We ran DFT (r2SCAN) on WMoRu3Ag3 (Amm2) and found that its EPC constant λ is 0.451 and its average distance an electron travels between collisions at 300 K is 3.449 nm. We ran DFT (PBEsol) on niobium diphosphide (C2/m, monoclinic) (biaxial ε_∥ = +0.5%, (001) plane) (remark: without LO-TO splitting) and found that its highest phonon wavenumber at q = 0 (without LO–TO splitting) is 434 1/cm. When LaFClI (R3m, rhombohedral) (biaxial ε_∥ = -0.75%, (0001) plane) is calculated with HSE06+BSE (remark: doubtful), the binding energy of the lowest Q = 0 exciton is 0.875 eV, the energy of the first bright exciton is 3.269 eV and the refractive index at 589 nm including excitonic effects is 2.106. When Tl2MnSnSe4 (I-42m, tetragonal) (same cell size and shape as Tl2MnSnTe4) is calculated with DFT (r2SCAN), the maximum zone-centre vibrational frequency of the computational cell is 232.8 1/cm. We ran DFT (r2SCAN) on CaY2Al9 (R-3m, rhombohedral) and found that its cell volume per atom is 19.8 Å³/atom. We ran DFT (r2SCAN) on Hf2CrMn2Fe (C2/m) (remark: doubtful) and found that its density of states N(E) averaged over approximately E_F ± 0.2 eV is 0.611 states/eV per atom, its near-E_F spin polarization is 33.80 % and its highest spin magnetic moment among all atomic sites is 2.809 Bohr magnetons. When indium(III) oxide (P-421c, tetragonal) is calculated with PET-MAD-S 1.6+D3(BJ) (machine-learned potential), the cell volume per atom is 15.1 Å³/atom. Experiment gives In2O3 (R-3c) a volume of 12.61 Å³/atom (diffraction). We ran PET-OMat-S (machine-learned potential) on TbCu2Al3 (P6/mmm, hexagonal) and found that its frequency of the lowest Γ-point optical mode (negative values denote imaginary frequencies) is 113.9 1/cm. We ran DFT (PBEsol) on Lu4Si3GeS4 (I-42m) and found that its bulk modulus B is 97 GPa. We ran DFT (PBEsol) on beryllia (F-43m, cubic) (biaxially strained by +3% in the (001) plane, cell otherwise fixed) and found that its strain energy E_s is 17.41 meV/atom and its half-trace of the in-plane stress tensor (compression negative) is 13.21 GPa. We ran MACE-MPA-0 (machine-learned potential) on La4Zn4Ge2InSn (Imm2, orthorhombic) and found that its cell volume per atom is 25.0 Å³/atom. We ran DSH on tetragonal bismuth oxide bromide and found that its computed min. direct gap is 3.796 eV. As measured, it has a smallest direct gap of 3.0 eV (293 K, optical absorption). When BaSrAgAuO4 (P-1, triclinic) is calculated with hybrid DFT (HSE06), the computed bandgap energy is 2.05 eV. We ran LAK on PtSi2 (Pnnm, orthorhombic) and found that its density of states N(E) averaged over approximately E_F ± 0.2 eV is 0.301 states/eV per atom. When La3ZnIn2 (P4/mmm) is calculated with DFT (r2SCAN), the a-axis lattice constant is 3.834 Å, the lattice parameter c is 12.02 Å, the mass density is 6.687 g/cm3, the average nearest-neighbour interatomic distance is 3.340 Å, the shortest bond length from Zn to its first coordination sphere is 3.246 Å and the largest Zn–ligand distance in the first coordination shell is 3.246 Å. When K3Sc3Se2STe3 (Cm) (+1.6% uniaxial strain along [100]) is calculated with DFT (r2SCAN), the strain energy E_s is 1.423 meV/atom and the uniaxial normal stress (compression negative) is 0.994 GPa. When BaSrMgAs2 (Cmc21, orthorhombic) (external pressure of 2 GPa) is calculated with DFT (r2SCAN), the a-axis lattice constant is 4.498 Å, the cell length b is 17.37 Å, the lattice parameter c is 7.471 Å, the mass density is 4.542 g/cm3, the average nearest-neighbour interatomic distance is 2.868 Å and the shortest bond length from Sr to its first coordination sphere is 3.030 Å. When MgTiNi2 (Fm-3m) is calculated with PET-OMat-S (machine-learned potential), the E_form is -0.30 eV per atom. When Mn3N (P6322, hexagonal) is calculated with hybrid DFT (HSE06) (remark: not the ground state), the density of states N(E) averaged over approximately E_F ± 0.2 eV is 0.317 states/eV per atom, the near-E_F spin polarization is -86.28 % and the highest spin magnetic moment among all atomic sites is 3.888 Bohr magnetons. When TlCl2Br (Cm, monoclinic) (external pressure of 1.5 GPa) is calculated with PBEsol+D3(BJ), the computed bandgap energy is 1.59 eV. When Mg2GeSiAs4 (I-4) is calculated with SevenNet-l3i5 (machine-learned potential), the second-order elastic constant C44 is 24.81 GPa, the Hill-averaged Poisson ratio is 0.351, the polycrystalline longitudinal sound velocity is 4.704 km/s, the transverse acoustic velocity v_T in polycrystalline form is 2.251 km/s and the θ_D from elastic constants is 258.1 K. When FrPdO2 (Cmcm) is calculated with TASK, the density of states N(E) averaged over approximately E_F ± 0.2 eV is 0.694 states/eV per atom. We ran DFT (r2SCAN) on ZnCdN12 (P1) and found that its largest Zn–ligand distance in the first coordination shell is 2.012 Å. When ordered Ga0.75Al0.25Sb (Amm2, orthorhombic) (uniaxial strain ∥ [001]: +2.4%, transverse dimensions constant) is calculated with hybrid DFT (HSE06), the computed bandgap energy is 0.68 eV. We ran SevenNet-0 (machine-learned potential) on FeIrSi8 (Cmmm, orthorhombic) and found that its bulk modulus B is 126 GPa. We ran optB88-vdW on Ti3Cu4Sn2 (P-62m, hexagonal) and found that its cell volume per atom is 16.2 Å³/atom. When CdSiF6 (R-3, rhombohedral) (same cell size and shape as HgSiF6) is calculated with DFT (PBEsol), the computed bandgap energy is 4.99 eV. When vanadium disulfide (R-3m, rhombohedral) (biaxial ε_∥ = +0.8%, (0001) plane) is calculated with r2SCAN+D3(BJ), the a-axis lattice constant is 3.195 Å, the lattice parameter c is 17.78 Å, the mass density is 3.646 g/cm3, the average nearest-neighbour interatomic distance is 2.343 Å, the shortest bond length from V to its first coordination sphere is 2.343 Å and the largest V–ligand distance in the first coordination shell is 2.343 Å. We ran r2SCAN+rVV10 on MnCo2In3 (Cmmm, orthorhombic) and found that its density of states N(E) averaged over approximately E_F ± 0.2 eV is 0.521 states/eV per atom, its near-E_F spin polarization is -25.95 % and its highest spin magnetic moment among all atomic sites is 3.545 Bohr magnetons. When ScNaS2 (R-3m) is calculated with r2SCAN0, the computed min. direct gap is 4.714 eV. We ran DFT (r2SCAN) on BaZrAsPO8 (Cm) (remark: without LO-TO splitting) and found that its highest phonon wavenumber at q = 0 (without LO–TO splitting) is 1146 1/cm. We ran DFT (PBEsol) on Ga3As2Sb (P3m1, trigonal) (remark: without LO-TO splitting) and found that its highest phonon wavenumber at q = 0 (without LO–TO splitting) is 256 1/cm.